{"formula": "PtS2 (platinum(IV) sulfide)", "case": "freestanding sheet", "xc": "LAK", "ionization energy [eV]": 6.77}
{"formula": "OsSe2 (osmium diselenide)", "case": "(001)-oriented slab, approximately 9 Å thick, with Te on the outermost Se sites", "xc": "hybrid DFT (HSE06)", "ionization energy [eV]": 5.01}
{"formula": "strontiofluorite (strontium difluoride)", "case": "(110) slab, t_film = 10.4 Å", "xc": "HSE06@PBE", "ionization energy [eV]": 8.25, "measured": "SrF2 (Fm-3m): ionisation energy 10.96 eV (printed as work function, Fermi energy plus half the gap)"}
{"formula": "scheelite-type calcium molybdenum oxide (001) surface", "case": "t_film = 5.8 Å", "xc": "DFT (PBEsol)", "ionization energy [eV]": 7.47}
{"formula": "SrCaH4", "sg": "Pmc21", "case": "(010) surface, 6.9 Å film", "xc": "BLYP+D3(BJ)", "ionization energy [eV]": 3.72}
{"formula": "wurtzite tin monocarbide (11-20) surface", "case": "H-capped slab of thickness 7.1 Å", "xc": "PBE+D3(BJ)", "ionization energy [eV]": 4.71}
{"formula": "In2Al3P2As3 (11-20) surface", "sg": "R3m, No. 160", "case": "t_film = 8.1 Å", "xc": "DFT (LDA)", "ionization energy [eV]": 5.47}
{"formula": "InAlPSb (11-20) surface", "sg": "R3m, No. 160", "case": "t_film = 4.2 Å", "xc": "DFT (PBE)", "ionization energy [eV]": 5.34}
{"formula": "3C-carborundum (110) surface", "sg": "F-43m, No. 216", "case": "H-capped slab of thickness 9.3 Å", "xc": "hybrid DFT (HSE06)", "ionization energy [eV]": 5.72}
{"formula": "In2AlP2As (11-20) surface", "sg": "P3m1, No. 156", "case": "t_film = 4.2 Å", "xc": "RPBE", "ionization energy [eV]": 5.34}
{"formula": "indium gallium phosphide (InGaP2)", "sg": "Pmn2_1, No. 31", "case": "(100) slab, t_film = 4.0 Å", "xc": "DFT (PBEsol)", "ionization energy [eV]": 5.52}
{"formula": "Al2PAs", "sg": "R3m", "case": "(11-20) surface, 9.9 Å film", "xc": "PBE0@PBE", "ionization energy [eV]": 6.28}
{"formula": "SnHfO4", "sg": "Cmmm", "case": "(100) surface, 6.8 Å film", "xc": "DFT (LDA)", "ionization energy [eV]": 8.01}
{"formula": "CdZnPF (11-20) surface", "sg": "P-6m2, No. 187", "case": "t_film = 6.1 Å", "xc": "DFT (LDA)", "ionization energy [eV]": 5.65}
{"formula": "Bi4SSe5", "sg": "Pm, No. 6", "case": "freestanding sheet, 2 ML", "xc": "PBE+D3(BJ)", "remark": "doubtful", "ionization energy [eV]": 5.52}
{"formula": "CdS (cadmium(II) sulfide)", "sg": "P6_3/mmc, No. 194", "case": "(11-20) slab, t_film = 15.3 Å", "xc": "r²SCAN+D3(BJ)", "ionization energy [eV]": 6.27, "measured": "CdS (P63mc): ionisation energy 7.21 eV"}
{"formula": "Ca2Ge (dicalcium germanide)", "sg": "Pnma, No. 62", "case": "(010) slab, t_film = 9.6 Å", "xc": "DFT (r2SCAN)", "ionization energy [eV]": 2.95}
{"formula": "Zn5Se4Te (11-20) surface", "sg": "R3m, No. 160", "case": "t_film = 4.0 Å", "xc": "DFT (LDA)", "ionization energy [eV]": 5.83}
{"formula": "MgZn3S2Se2 (11-20) surface", "sg": "P3m1, No. 156", "case": "t_film = 10.0 Å", "xc": "PW91", "ionization energy [eV]": 5.94}
{"formula": "Ge2SiN4 (010) surface", "sg": "P2_1/m, No. 11", "case": "t_film = 7.5 Å", "xc": "DFT (LDA)", "ionization energy [eV]": 6.13}
{"formula": "t-barium tin tetrafluoride", "case": "freestanding sheet, 2 ML", "xc": "DFT (LDA)", "ionization energy [eV]": 5.85}
{"formula": "rutile germanium oxide (100) surface", "sg": "P4_2/mnm, No. 136", "case": "t_film = 6.7 Å", "xc": "LAK", "ionization energy [eV]": 8.93}
{"formula": "BP", "sg": "P63/mmc", "case": "sheet, 3 layers", "xc": "DFT (r2SCAN)", "ionization energy [eV]": 5.33}
{"formula": "CuPt-ordered Ga2PAs (11-20) surface", "sg": "R3m, No. 160", "case": "t_film = 8.0 Å", "xc": "HSE06@PBE", "ionization energy [eV]": 5.52}
{"formula": "gallium vanadium carbide (GaVC2)", "sg": "P6_3mc, No. 186", "case": "(11-20) slab, t_film = 5.0 Å", "xc": "PW91", "ionization energy [eV]": 4.52}
{"formula": "r-boron nitride", "case": "freestanding sheet, 2 ML", "xc": "rVV10", "remark": "doubtful", "ionization energy [eV]": 5.90}
{"formula": "In2SeS", "sg": "P3m1, No. 156", "case": "freestanding sheet, 2 ML", "xc": "PBE+D3(BJ)", "ionization energy [eV]": 5.75}
{"formula": "Janus SnSSe", "sg": "P3m1", "case": "sheet, 1 layer", "xc": "DFT (LDA)", "remark": "doubtful", "ionization energy [eV]": 6.14}
{"formula": "β-germanium(IV) nitride (0001) surface", "sg": "P6_3/m, No. 176", "case": "t_film = 6.2 Å", "xc": "DFT (PBEsol)", "ionization energy [eV]": 6.29}
{"formula": "AlGaN2", "sg": "P3m1", "case": "(11-20) surface, 7.9 Å film", "xc": "DFT (PBE)", "ionization energy [eV]": 5.70}
{"formula": "magnesium cadmium zinc sulfide (MgCd2ZnS4)", "sg": "P3m1, No. 156", "case": "(11-20) slab, t_film = 6.0 Å", "xc": "revPBE+D3(BJ)", "ionization energy [eV]": 6.03}
{"formula": "α-germanium monoselenide", "case": "freestanding sheet, 2 ML", "xc": "SCAN", "ionization energy [eV]": 4.70, "measured": "GeSe (orthorhombic (GeS-type, Pnma)): ionisation energy 5.47 eV (photoemission)"}